## Pb2SeTe (No. 166)
GW (G0W0@r2SCAN) results
computed VBM–CBM gap: 0.99 eV
measured: PbSe0.5Te0.5 (alloy, Fm-3m): band gap 0.3 eV (300 K, optical gap)

## NaIBr (No. 8)
HISS results
computed VBM–CBM gap: 1.96 eV

## ZnCdTe2 (No. 115), uniaxially strained by +1.5% along [110]
RS-DDH results
computed VBM–CBM gap: 1.53 eV

## V2C (No. 164)
HSE06 results
computed VBM–CBM gap: 0.00 eV
measured: VC0.5 (alloy, orthorhombic, Pbcn): band gap 0 eV (a metal, no gap)

## MoIr (R-3m)
MS0 results
computed VBM–CBM gap: 0.00 eV
measured: MoIr (Pmma): band gap 0 eV (a metal, no gap)

## MgFeF6 (No. 148)
BLYP results
computed VBM–CBM gap: 0.00 eV

## PbCdSe2 (No. 123)
HSE06 results
computed VBM–CBM gap: 0.00 eV

## RuAl5 (No. 164)
HSE06 results
computed VBM–CBM gap: 0.00 eV